First-principles data

* K3VO4 (I-42m), external pressure of 4 GPa: PBEsol volume 18.1 Å³ per atom; vs experiment: K3VO4 (I-42m) at ambient pressure: volume 17.82 Å³/atom (diffraction)
* 2H-Si0.5Ge0.5: GFN1-xTB (tight binding) volume 23.2 Å³ per atom
* β-Si3N4 (P63/m), -2% (10-10) biaxial strain: SevenNet-0+D3(BJ) (machine-learned potential) volume 10.2 Å³ per atom; vs experiment: unstrained Si3N4 (P63/m): volume 10.42 Å³/atom (diffraction)
* ordered Sb2As3Ga0.5Al0.5 (P3m1): MACE-MPA-0 (machine-learned potential) volume 31.0 Å³ per atom
* W3GeSi5 (Fmm2), external pressure of 7.5 GPa: SevenNet-0 (machine-learned potential) volume 13.5 Å³ per atom
* Ga3InN4 (Cmmm): PET-OMat-S+D3(BJ) (machine-learned potential) volume 10.4 Å³ per atom
* Fe2Pt3Co3 (Cmmm), external pressure of 20 GPa: MACE-MPA-0 (machine-learned potential) volume 12.3 Å³ per atom
* PbBiSbTe4 (I-4m2), external pressure of 4 GPa: GFN1-xTB (tight binding) volume 29.7 Å³ per atom
* K2MgHfO4 (C2/m), uniaxial strain ∥ [001]: +2%: PET-OMat-S (machine-learned potential) volume 14.1 Å³ per atom
* TiWCN (R3m): PW91 volume 10.3 Å³ per atom
* Ga3N2As (Imm2): PBEsol volume 14.4 Å³ per atom
* MnP-type PdSi: PBEsol volume 14.5 Å³ per atom; vs experiment: volume 14.65 Å³/atom (diffraction)
* ordered WTiSi1.5Ge0.5 (Pmm2), -1% (010) biaxial strain: PET-OMat-S (machine-learned potential) volume 14.8 Å³ per atom
* calcite-type ZnCO3, +1.5% (0001) biaxial strain: PBEsol volume 9.5 Å³ per atom; vs experiment: unstrained ZnCO3 (R-3c): volume 9.39 Å³/atom (diffraction)
* ZrSiS (P4/nmm), -0.8% (110) biaxial strain: PET-MAD-S 1.6 (machine-learned potential) volume 16.9 Å³ per atom; vs experiment: unstrained ZrSiS (P4/nmm): volume 16.86 Å³/atom (diffraction)
* RuNiSi4 (R-3m), external pressure of 6 GPa: PBE volume 13.8 Å³ per atom